Relaxed structures from a DFT study of interstitial N in Sb2S3 (Pnma)

They can include metastable forms and reference structures, such as a clean host or a free molecule. Learned potentials proposed many of the starting structures, and made any amorphous part.

A periodic cell (1 N, 36 S and 24 Sb atoms, net moment 1 μB), relaxed in DD-RSH-CAM with forces of up to 0.52 eV/Å left:
61
Lattice="0 0 -11.2231 0 -11.4668 0 -11.522 0 0" pbc="T T T"
Sb -9.585 -6.922 -10.478
Sb -5.748 -6.935 -10.479
Sb -1.912 -6.727 -10.315
S -1.942 -1.478 -10.162
S -9.617 -1.42 -10.143
S -5.788 -1.428 -10.14
S -9.676 -9.165 -9.496
S -5.703 -9.175 -9.484
S -1.903 -9.925 -9.441
N -1.873 -8.361 -8.989
Sb -7.698 -2.5 -8.881
Sb -3.874 -2.507 -8.861
Sb -0.004 -2.498 -8.866
S -7.683 -6.279 -8.758
S -11.433 -6.072 -8.689
S -3.91 -6.096 -8.684
Sb -0.084 -8.107 -7.282
S -11.515 -0.53 -7.329
S -7.694 -0.528 -7.344
S -3.859 -0.528 -7.338
Sb -7.675 -8.225 -7.162
Sb -3.763 -8.115 -7.237
S -9.6 -3.411 -6.582
S -5.759 -3.408 -6.595
S -1.918 -3.401 -6.591
S -9.565 -7.156 -5.907
S -5.758 -7.158 -5.912
S -1.915 -7.094 -5.871
Sb -9.604 -1.166 -5.605
Sb -5.769 -1.167 -5.611
Sb -1.927 -1.165 -5.599
Sb -11.505 -4.522 -4.846
Sb -7.676 -4.533 -4.848
Sb -3.828 -4.524 -4.843
S -7.704 -9.935 -4.578
S -3.869 -9.996 -4.539
S -0.022 -9.99 -4.529
S -7.681 -2.281 -3.872
S -3.84 -2.27 -3.876
S -0.007 -2.273 -3.871
Sb -9.637 -8.855 -3.363
Sb -5.774 -8.878 -3.355
Sb -1.942 -8.948 -3.243
S -5.747 -5.159 -3.111
S -1.913 -5.16 -3.113
S -9.591 -5.146 -3.111
S -1.932 -10.982 -1.775
S -9.537 -10.877 -1.83
S -5.839 -10.883 -1.816
Sb -9.571 -3.17 -1.569
Sb -5.748 -3.187 -1.572
Sb -1.901 -3.188 -1.575
S -7.681 -7.986 -0.977
S -0.128 -8.057 -0.861
S -3.706 -8.063 -0.815
S -11.487 -4.255 -0.333
S -7.663 -4.265 -0.316
S -3.827 -4.263 -0.324
Sb -11.482 -10.36 -0.08
Sb -7.688 -10.266 -0.074
Sb -3.88 -10.376 -0.042

A periodic cell (1 N, 36 S and 24 Sb atoms, charge -1), relaxed in DD-RSH-CAM:
61
Lattice="0 0 -11.2231 0 -11.4668 0 -11.522 0 0" pbc="T T T"
Sb -9.564 -6.977 -10.509
Sb -5.76 -6.965 -10.502
Sb -1.898 -6.977 -10.474
S -9.513 -1.293 -10.219
S -5.836 -1.301 -10.214
S -1.926 -1.567 -10.124
S -9.583 -9.22 -9.516
S -5.755 -9.216 -9.529
S -1.91 -9.213 -9.493
Sb -7.679 -2.403 -9.027
S -11.481 -6.337 -8.773
S -7.657 -6.309 -8.765
S -3.847 -6.324 -8.766
Sb -3.848 -2.637 -8.825
Sb -0.001 -2.621 -8.847
S -1.915 -3.826 -7.408
S -7.673 -0.528 -7.301
Sb -11.479 -8.284 -7.191
Sb -7.643 -8.26 -7.189
Sb -3.812 -8.273 -7.188
S -3.703 -0.723 -7.232
S -0.105 -0.721 -7.235
S -9.622 -3.451 -6.527
S -5.707 -3.447 -6.542
S -9.559 -7.173 -5.963
S -5.723 -7.172 -5.951
S -1.88 -7.212 -5.945
N -1.876 -3.303 -5.814
Sb -9.571 -1.206 -5.598
Sb -5.755 -1.209 -5.605
Sb -1.898 -1.247 -5.349
Sb -7.696 -4.567 -4.786
Sb -3.739 -4.454 -4.754
Sb -0.133 -4.43 -4.797
S -11.515 -10 -4.563
S -3.866 -9.998 -4.556
S -7.689 -9.992 -4.54
S -7.666 -2.3 -3.854
S -11.465 -2.255 -3.682
S -3.871 -2.256 -3.689
Sb -1.927 -8.967 -3.297
Sb -9.605 -8.934 -3.272
Sb -5.773 -8.928 -3.269
S -9.575 -5.188 -3.086
S -5.728 -5.175 -3.083
S -1.91 -5.19 -3.005
S -1.91 -10.963 -1.782
S -9.607 -10.946 -1.787
S -5.746 -10.942 -1.785
Sb -9.55 -3.229 -1.529
Sb -5.742 -3.215 -1.517
Sb -1.886 -3.197 -1.459
S -11.512 -8.079 -1.005
S -7.672 -8.069 -1.024
S -3.823 -8.082 -1.013
S -11.467 -4.339 -0.3
S -3.826 -4.317 -0.282
S -7.645 -4.315 -0.245
Sb -7.675 -10.355 -0.012
Sb -11.498 -10.332 -0.036
Sb -3.856 -10.328 -0.035

A periodic cell (1 N, 36 S and 24 Sb atoms, charge -3), relaxed in DD-RSH-CAM:
61
Lattice="0 0 -11.2231 0 -11.4668 0 -11.522 0 0" pbc="T T T"
Sb -3.738 -10.197 -10.974
Sb -0.046 -10.212 -11.019
Sb -9.574 -7.028 -10.479
Sb -5.802 -7.034 -10.497
S -9.479 -1.355 -10.383
S -5.896 -1.368 -10.37
S -1.96 -1.449 -10.156
Sb -1.916 -6.244 -10.084
N -1.922 -4.322 -9.457
S -9.632 -9.217 -9.401
S -5.732 -9.21 -9.391
S -1.924 -9.236 -9.412
Sb -3.592 -3.175 -9.417
Sb -0.278 -3.139 -9.428
Sb -7.693 -2.516 -9.265
S -7.683 -6.32 -8.718
S -11.382 -6.304 -8.585
S -3.979 -6.3 -8.595
S -7.688 -0.556 -7.425
S -11.507 -0.497 -7.37
S -3.856 -0.489 -7.372
Sb -11.492 -8.334 -7.061
Sb -7.653 -8.269 -7.116
Sb -3.815 -8.334 -7.091
S -9.627 -3.424 -6.509
S -5.716 -3.419 -6.521
S -1.909 -3.336 -6.488
S -9.575 -7.183 -5.89
S -5.736 -7.197 -5.889
S -1.895 -7.176 -5.905
Sb -9.65 -1.084 -5.786
Sb -5.73 -1.08 -5.797
Sb -1.929 -0.981 -5.807
Sb -11.467 -4.474 -4.905
Sb -3.846 -4.474 -4.91
Sb -7.652 -4.518 -4.839
S -7.721 -9.967 -4.551
S -3.858 -9.951 -4.443
S -0.029 -9.936 -4.447
S -7.67 -2.321 -3.804
S -3.811 -2.308 -3.747
S -0.016 -2.305 -3.747
Sb -9.613 -8.936 -3.16
Sb -5.807 -8.967 -3.149
Sb -1.956 -8.926 -3.092
S -9.578 -5.164 -3.121
S -5.755 -5.168 -3.121
S -1.913 -5.196 -3.111
Sb -1.916 -3.077 -1.952
S -5.815 -11.004 -1.761
S -9.587 -10.966 -1.745
Sb -9.496 -3.094 -1.689
Sb -5.848 -3.101 -1.679
S -1.921 -10.916 -1.645
S -11.467 -8.082 -0.967
S -3.907 -8.089 -0.976
S -7.68 -8.086 -0.92
S -11.396 -4.272 -0.467
S -3.954 -4.29 -0.463
S -7.671 -4.289 -0.366
Sb -7.669 -10.545 -0.067

A periodic cell (1 N, 36 S and 24 Sb atoms, charge -2, net moment 1 μB), relaxed in DD-RSH-CAM:
61
Lattice="0 0 -11.2231 0 -11.4668 0 -11.522 0 0" pbc="T T T"
Sb -3.766 -10.195 -11.008
Sb -0.043 -10.204 -11.04
Sb -9.579 -7.02 -10.457
Sb -5.797 -7.017 -10.469
S -9.513 -1.39 -10.349
S -5.873 -1.405 -10.34
S -1.941 -1.444 -10.151
Sb -1.921 -6.404 -10.11
N -1.907 -4.33 -9.553
S -9.636 -9.208 -9.387
S -5.73 -9.201 -9.39
S -1.927 -9.171 -9.443
Sb -3.63 -3.103 -9.395
Sb -0.198 -3.072 -9.428
Sb -7.692 -2.566 -9.265
S -7.679 -6.311 -8.707
S -11.461 -6.301 -8.563
S -3.913 -6.293 -8.568
S -7.69 -0.565 -7.444
S -11.503 -0.526 -7.413
S -3.87 -0.502 -7.424
Sb -7.655 -8.272 -7.12
Sb -11.506 -8.355 -7.028
Sb -3.811 -8.344 -7.042
S -1.935 -3.393 -6.565
S -9.603 -3.441 -6.501
S -5.726 -3.436 -6.512
S -9.584 -7.176 -5.903
S -5.733 -7.179 -5.892
S -1.895 -7.193 -5.856
Sb -1.935 -1.032 -5.88
Sb -9.645 -1.09 -5.808
Sb -5.743 -1.078 -5.834
Sb -11.451 -4.502 -4.888
Sb -3.855 -4.5 -4.899
Sb -7.645 -4.493 -4.83
S -7.718 -9.973 -4.553
S -0.028 -9.949 -4.453
S -3.86 -9.957 -4.449
S -7.666 -2.301 -3.792
S -3.797 -2.319 -3.759
S -0.033 -2.308 -3.782
Sb -5.806 -8.962 -3.168
Sb -9.612 -8.94 -3.18
Sb -1.955 -8.918 -3.094
S -9.603 -5.16 -3.103
S -5.734 -5.169 -3.093
S -1.906 -5.187 -3.106
Sb -1.918 -3.035 -1.995
S -5.816 -10.979 -1.736
S -9.58 -10.95 -1.728
Sb -9.508 -3.086 -1.681
Sb -5.829 -3.095 -1.675
S -1.921 -10.916 -1.646
S -11.466 -8.064 -0.97
S -3.909 -8.076 -0.984
S -7.682 -8.068 -0.896
S -11.414 -4.253 -0.419
S -7.673 -4.275 -0.368
S -3.907 -4.262 -0.414
Sb -7.674 -10.474 -0.05

A periodic cell (1 N, 36 S and 24 Sb atoms, charge +1, net moment 2 μB), relaxed in DD-RSH-CAM with forces of up to 0.14 eV/Å left:
61
Lattice="0 0 -11.2231 0 -11.4668 0 -11.522 0 0" pbc="T T T"
Sb -3.891 -10.293 -11.211
Sb -0.008 -10.278 -11.176
Sb -9.541 -6.873 -10.414
Sb -1.952 -6.871 -10.405
Sb -5.756 -6.882 -10.342
S -9.626 -1.481 -10.229
S -5.784 -1.451 -10.207
S -1.937 -1.484 -10.224
S -5.762 -9.186 -9.507
S -9.599 -9.133 -9.465
S -1.923 -9.134 -9.458
Sb -0.017 -2.6 -9.015
Sb -7.696 -2.536 -8.957
Sb -3.863 -2.534 -8.952
S -7.662 -6.3 -8.658
S -3.846 -6.294 -8.659
S -11.514 -6.164 -8.747
S -0.007 -0.638 -7.461
S -7.695 -0.563 -7.412
S -3.848 -0.558 -7.412
Sb -11.501 -8.202 -7.318
Sb -7.678 -8.332 -7.069
Sb -3.795 -8.322 -7.082
S -9.589 -3.498 -6.664
S -1.924 -3.507 -6.673
S -5.757 -3.44 -6.648
S -9.612 -7.231 -5.919
S -5.738 -7.198 -5.906
S -1.865 -7.236 -5.915
Sb -1.943 -1.254 -5.717
Sb -9.607 -1.241 -5.72
Sb -5.772 -1.204 -5.652
S -0.043 -10.259 -5.199
Sb -11.506 -4.572 -4.913
Sb -7.658 -4.565 -4.911
Sb -3.835 -4.571 -4.914
S -7.754 -9.938 -4.489
S -3.821 -9.949 -4.468
S -7.68 -2.314 -3.942
S -3.844 -2.317 -3.947
S -0.004 -2.327 -3.946
N -0.024 -9.473 -3.848
Sb -5.784 -8.918 -3.305
S -9.581 -5.203 -3.171
S -5.748 -5.202 -3.166
S -1.919 -5.207 -3.173
Sb -9.578 -8.773 -3.01
Sb -1.994 -8.787 -2.991
S -9.624 -10.889 -1.733
S -5.778 -10.911 -1.733
S -1.91 -10.9 -1.719
Sb -9.579 -3.227 -1.636
Sb -5.741 -3.236 -1.632
Sb -1.909 -3.232 -1.637
S -7.695 -8.031 -0.982
S -3.835 -8.039 -0.983
S -0.003 -8.029 -0.971
S -11.502 -4.298 -0.386
S -7.661 -4.304 -0.367
S -3.819 -4.304 -0.363
Sb -7.665 -10.293 0

A periodic cell (1 N, 36 S and 24 Sb atoms, charge +3, net moment 2 μB), relaxed in DD-RSH-CAM with forces of up to 0.13 eV/Å left:
61
Lattice="0 0 -11.2231 0 -11.4668 0 -11.522 0 0" pbc="T T T"
Sb -11.472 -10.302 -11.204
Sb -7.668 -10.305 -11.203
Sb -3.803 -10.287 -11.145
Sb -5.813 -6.989 -10.633
Sb -1.803 -6.995 -10.635
Sb -9.566 -6.855 -10.333
S -9.596 -1.458 -10.201
S -5.706 -1.526 -10.107
S -1.944 -1.548 -10.118
N -3.812 -4.409 -9.918
S -9.563 -9.156 -9.491
S -5.68 -9.125 -9.496
S -1.918 -9.131 -9.497
S -3.802 -5.774 -9
Sb -11.508 -2.57 -8.927
Sb -7.671 -2.57 -8.947
S -7.636 -6.261 -8.754
S -11.486 -6.254 -8.745
Sb -3.828 -2.436 -8.707
S -11.458 -0.56 -7.38
S -7.711 -0.564 -7.39
Sb -7.59 -8.261 -7.213
Sb -11.486 -8.246 -7.202
S -3.825 -0.38 -7.247
S -5.702 -3.397 -6.683
S -1.929 -3.386 -6.671
Sb -3.766 -8.63 -6.649
S -9.575 -3.471 -6.47
S -9.53 -7.189 -5.957
S -5.638 -7.151 -5.997
S -1.897 -7.15 -5.953
Sb -9.587 -1.118 -5.754
Sb -5.741 -1.187 -5.605
Sb -1.916 -1.183 -5.58
Sb -3.812 -4.555 -4.886
Sb -11.459 -4.585 -4.8
Sb -7.708 -4.593 -4.817
S -11.488 -10.007 -4.552
S -7.663 -10.01 -4.551
S -3.82 -10.006 -4.486
S -3.82 -2.278 -3.925
S -7.559 -2.37 -3.76
S -0.071 -2.357 -3.766
Sb -9.577 -8.934 -3.364
Sb -5.84 -8.934 -3.156
Sb -1.785 -8.928 -3.151
S -9.568 -5.18 -3.112
S -5.665 -5.221 -3.102
S -1.952 -5.206 -3.088
Sb -5.871 -3.15 -1.777
S -1.881 -10.95 -1.731
S -9.56 -10.877 -1.722
S -5.728 -10.948 -1.732
Sb -1.738 -3.145 -1.731
Sb -9.558 -3.12 -1.551
S -11.511 -8.052 -1.025
S -3.799 -8.08 -1.013
S -7.627 -8.05 -1.009
S -11.453 -4.25 -0.38
S -7.657 -4.245 -0.378
S -3.791 -4.555 -0.348

A periodic cell (36 S and 24 Sb atoms), relaxed in HSE06:
60
Lattice="0 0 -11.2231 0 -11.4668 0 -11.522 0 0" pbc="T T T"
Sb -9.64 -6.926 -10.489
Sb -5.788 -6.915 -10.457
Sb -1.955 -6.939 -10.498
S -5.779 -1.444 -10.164
S -9.616 -1.445 -10.147
S -1.935 -1.45 -10.149
S -9.603 -9.165 -9.503
S -5.777 -9.165 -9.509
S -1.924 -9.162 -9.495
Sb -7.697 -2.511 -8.907
Sb -3.856 -2.515 -8.902
Sb -0.013 -2.517 -8.885
S -11.514 -6.275 -8.759
S -7.683 -6.271 -8.744
S -3.857 -6.275 -8.743
S -3.861 -0.553 -7.358
S -7.684 -0.548 -7.361
S -0.004 -0.547 -7.356
Sb -3.83 -8.255 -7.196
Sb -11.499 -8.243 -7.218
Sb -7.672 -8.236 -7.199
S -9.593 -3.43 -6.606
S -5.762 -3.435 -6.59
S -1.925 -3.43 -6.608
S -1.901 -7.184 -5.964
S -9.585 -7.18 -5.948
S -5.746 -7.181 -5.943
Sb -9.621 -1.19 -5.63
Sb -5.779 -1.182 -5.636
Sb -1.938 -1.204 -5.608
Sb -0.002 -4.558 -4.85
Sb -7.68 -4.531 -4.885
Sb -3.851 -4.547 -4.857
S -3.861 -10.016 -4.559
S -0.019 -10.031 -4.56
S -7.703 -10.025 -4.542
S -7.69 -2.307 -3.883
S -3.833 -2.304 -3.883
S -0.008 -2.304 -3.892
Sb -9.624 -8.974 -3.284
Sb -5.789 -8.958 -3.28
Sb -1.94 -8.974 -3.301
S -9.605 -5.185 -3.136
S -5.752 -5.184 -3.136
S -1.906 -5.192 -3.127
S -9.626 -10.949 -1.752
S -5.764 -10.941 -1.755
S -1.931 -10.946 -1.758
Sb -9.585 -3.218 -1.6
Sb -5.742 -3.218 -1.59
Sb -1.904 -3.219 -1.59
S -7.693 -8.051 -1.018
S -3.839 -8.049 -1.004
S -0.012 -8.045 -0.99
S -11.497 -4.283 -0.335
S -7.664 -4.287 -0.344
S -3.82 -4.286 -0.337
Sb -7.712 -10.272 -0.014
Sb -3.876 -10.289 -0.03
Sb -0.033 -10.293 -0.025

A periodic cell (36 S and 24 Sb atoms), relaxed in DD-RSH-CAM:
60
Lattice="0 0 -11.2231 0 -11.4668 0 -11.522 0 0" pbc="T T T"
Sb -9.601 -6.924 -10.473
Sb -5.758 -6.928 -10.478
Sb -1.924 -6.927 -10.475
S -9.637 -1.449 -10.151
S -5.802 -1.45 -10.163
S -1.954 -1.452 -10.138
S -9.616 -9.167 -9.49
S -5.777 -9.169 -9.494
S -1.927 -9.171 -9.492
Sb -7.719 -2.52 -8.904
Sb -3.879 -2.518 -8.884
Sb -0.031 -2.527 -8.881
S -7.687 -6.269 -8.743
S -3.847 -6.275 -8.741
S -0.008 -6.274 -8.742
S -7.705 -0.546 -7.36
S -3.887 -0.544 -7.352
S -0.013 -0.549 -7.35
Sb -3.834 -8.251 -7.189
Sb -11.51 -8.245 -7.197
Sb -7.681 -8.24 -7.194
S -9.609 -3.432 -6.594
S -5.783 -3.434 -6.581
S -1.943 -3.424 -6.607
S -9.595 -7.17 -5.941
S -5.754 -7.176 -5.938
S -1.911 -7.183 -5.936
Sb -9.638 -1.181 -5.629
Sb -5.795 -1.176 -5.627
Sb -1.951 -1.2 -5.592
Sb -7.699 -4.529 -4.875
Sb -3.864 -4.55 -4.85
Sb -0.017 -4.554 -4.842
S -7.713 -10.018 -4.553
S -3.877 -10.023 -4.55
S -0.033 -10.028 -4.549
S -7.708 -2.305 -3.863
S -3.851 -2.297 -3.885
S -0.029 -2.293 -3.892
Sb -9.635 -8.969 -3.271
Sb -5.797 -8.957 -3.287
Sb -1.952 -8.966 -3.285
S -9.63 -5.183 -3.123
S -5.764 -5.185 -3.125
S -1.923 -5.185 -3.117
S -5.779 -10.941 -1.751
S -9.619 -10.951 -1.748
S -1.945 -10.945 -1.748
Sb -9.603 -3.215 -1.589
Sb -5.757 -3.214 -1.587
Sb -1.919 -3.217 -1.566
S -3.855 -8.051 -0.996
S -0.013 -8.052 -0.995
S -7.699 -8.05 -0.997
S -11.521 -4.287 -0.314
S -7.679 -4.287 -0.34
S -3.835 -4.293 -0.323
Sb -7.702 -10.29 -0.012
Sb -3.869 -10.292 -0.014
Sb -0.028 -10.289 -0.006

A periodic cell (1 N, 36 S and 24 Sb atoms, charge +2, atomic moments summing to 0.7 μB), relaxed in r2SCAN+rVV10 with forces of up to 0.23 eV/Å left:
61
Lattice="0 0 -11.2231 0 -11.4668 0 -11.522 0 0" pbc="T T T"
Sb -9.612 -6.868 -10.459
Sb -1.912 -6.885 -10.515
Sb -5.735 -6.842 -10.361
S -5.845 -1.443 -10.153
S -1.966 -1.418 -10.172
S -9.724 -1.401 -10.104
S -5.81 -9.192 -9.575
S -9.586 -9.151 -9.479
S -1.899 -9.119 -9.429
Sb -0.08 -2.897 -9.442
Sb -7.775 -2.561 -8.9
Sb -3.895 -2.561 -8.941
S -11.505 -6.064 -8.817
S -7.68 -6.24 -8.674
S -3.88 -6.249 -8.697
Sb 0.001 -8.215 -7.365
S -7.744 -0.522 -7.37
S -3.896 -0.548 -7.38
Sb -7.686 -8.278 -7.136
Sb -3.828 -8.312 -7.148
S -0.045 -0.12 -7.081
S -1.932 -3.467 -6.62
S -9.685 -3.365 -6.596
S -5.808 -3.447 -6.607
N -0.365 -10.17 -6.166
S -1.878 -7.236 -5.96
S -9.632 -7.27 -5.892
S -5.737 -7.179 -5.892
Sb -5.818 -1.136 -5.741
Sb -2.064 -1.283 -5.528
Sb -9.596 -1.164 -5.519
Sb -7.71 -4.578 -4.869
Sb -3.887 -4.607 -4.88
Sb -0.026 -4.575 -4.935
S -3.866 -10.014 -4.57
S -0.125 -10.293 -4.504
S -7.669 -9.999 -4.516
S -3.882 -2.333 -3.86
S -0.047 -2.339 -3.853
S -7.721 -2.333 -3.808
Sb -5.757 -8.89 -3.307
Sb -2.041 -8.891 -3.255
Sb -9.466 -8.898 -3.126
S -9.637 -5.222 -3.111
S -5.787 -5.187 -3.121
S -1.945 -5.214 -3.127
S -9.666 -10.994 -1.798
S -5.739 -10.956 -1.776
S -1.908 -10.939 -1.794
Sb -2.042 -3.151 -1.73
Sb -9.528 -3.148 -1.749
Sb -5.795 -3.187 -1.546
S -7.752 -8.086 -1.166
S -3.82 -8.028 -1.037
S -0.007 -7.998 -0.996
S -0.04 -4.253 -0.399
S -7.708 -4.268 -0.319
S -3.86 -4.279 -0.321
Sb -3.871 -10.293 -0.052
Sb -7.653 -10.315 -0.046
Sb -0.005 -10.274 -0.002

A periodic cell (1 N, 36 S and 24 Sb atoms, atomic moments summing to 0.7 μB), relaxed in r2SCAN+rVV10 with forces of up to 0.48 eV/Å left:
61
Lattice="0 0 -11.2231 0 -11.4668 0 -11.522 0 0" pbc="T T T"
Sb -5.753 -6.919 -10.415
Sb -9.554 -6.801 -10.44
Sb -1.966 -6.821 -10.403
S -9.61 -1.469 -10.177
S -5.778 -1.468 -10.188
S -1.959 -1.475 -10.169
S -9.732 -9.136 -9.667
S -1.795 -9.143 -9.619
S -5.763 -9.217 -9.498
Sb -7.69 -2.568 -8.923
Sb -3.869 -2.584 -8.927
Sb -0.018 -2.559 -8.922
S -11.51 -6.197 -8.692
S -7.596 -6.294 -8.647
S -3.912 -6.3 -8.631
S -7.695 -0.553 -7.4
S -3.849 -0.565 -7.402
S -0.007 -0.548 -7.399
Sb -11.501 -8.268 -7.237
Sb -3.802 -8.364 -7.109
Sb -7.674 -8.339 -7.114
S -9.604 -3.469 -6.62
S -5.76 -3.457 -6.621
S -1.914 -3.468 -6.625
S -5.739 -7.258 -5.896
S -9.578 -7.202 -5.929
S -1.897 -7.211 -5.941
Sb -9.615 -1.192 -5.649
Sb -5.765 -1.176 -5.645
Sb -1.938 -1.195 -5.649
Sb -11.517 -4.59 -4.882
Sb -7.675 -4.588 -4.875
Sb -3.84 -4.586 -4.88
S -3.877 -10.051 -4.594
S -0.008 -10.108 -4.633
S -7.689 -10.045 -4.588
S -7.679 -2.322 -3.887
S -3.846 -2.318 -3.9
S -0.004 -2.329 -3.889
Sb -5.768 -8.963 -3.334
Sb -9.694 -9.068 -3.249
Sb -1.829 -9.078 -3.203
S -9.583 -5.228 -3.13
S -5.749 -5.23 -3.122
S -1.933 -5.227 -3.138
S -9.525 -11.125 -1.827
S -2.017 -11.147 -1.821
S -5.757 -10.95 -1.757
Sb -9.566 -3.208 -1.623
Sb -5.742 -3.22 -1.599
Sb -1.922 -3.218 -1.619
N -0.045 -8.833 -1.507
S -7.743 -8.023 -1.019
S -3.759 -8.033 -1.006
S -0.017 -7.254 -1.038
S -7.654 -4.311 -0.333
S -3.823 -4.321 -0.328
S -11.501 -4.244 -0.311
Sb -0.006 -10.496 -0.178
Sb -7.688 -10.283 -0.014
Sb -3.861 -10.295 -0.011

A periodic cell (1 N, 36 S and 24 Sb atoms, atomic moments summing to 0.7 μB), relaxed in r2SCAN+rVV10 with forces of up to 0.33 eV/Å left:
61
Lattice="0 0 -11.2231 0 -11.4668 0 -11.522 0 0" pbc="T T T"
Sb -9.596 -6.891 -10.487
Sb -5.762 -6.885 -10.497
Sb -1.917 -6.882 -10.492
S -9.603 -1.414 -10.191
S -5.805 -1.414 -10.2
S -1.926 -1.356 -10.235
S -9.6 -9.149 -9.484
S -5.76 -9.145 -9.502
S -1.92 -9.138 -9.488
Sb -7.688 -2.526 -8.94
Sb -0.085 -2.409 -8.855
Sb -3.753 -2.403 -8.813
S -11.503 -6.219 -8.743
S -7.674 -6.218 -8.736
S -3.86 -6.22 -8.748
S -7.688 -0.543 -7.364
S -11.455 -0.359 -7.435
S -3.937 -0.336 -7.436
Sb -11.484 -8.243 -7.234
Sb -7.658 -8.234 -7.208
Sb -3.84 -8.234 -7.225
N -1.965 -2.646 -7.116
S -1.934 -4.22 -6.651
S -9.658 -3.455 -6.616
S -5.682 -3.442 -6.612
S -1.9 -7.216 -5.911
S -9.572 -7.149 -5.94
S -5.744 -7.138 -5.93
Sb -1.937 -0.98 -5.788
Sb -9.617 -1.19 -5.628
Sb -5.778 -1.176 -5.628
Sb -11.477 -4.647 -4.826
Sb -3.875 -4.64 -4.792
Sb -7.668 -4.542 -4.791
S -7.702 -10.001 -4.578
S -3.879 -10 -4.563
S -0.008 -10.006 -4.568
S -0.136 -2.317 -4.058
S -3.724 -2.315 -4.014
S -7.684 -2.239 -3.901
Sb -9.617 -8.909 -3.311
Sb -5.787 -8.899 -3.316
Sb -1.939 -8.92 -3.313
S -1.901 -5.251 -3.084
S -9.516 -5.156 -3.04
S -5.822 -5.149 -3.019
S -9.607 -10.933 -1.792
S -5.765 -10.927 -1.79
S -1.922 -10.938 -1.792
Sb -1.901 -3.183 -1.629
Sb -9.597 -3.11 -1.509
Sb -5.728 -3.086 -1.5
S -7.687 -8.011 -1.025
S -3.839 -8.003 -1.027
S -0.001 -8.001 -1.02
S -11.497 -4.269 -0.329
S -3.818 -4.252 -0.337
S -7.665 -4.204 -0.285
Sb -7.685 -10.283 -0.034
Sb -3.852 -10.271 -0.04
Sb -0.008 -10.273 -0.04
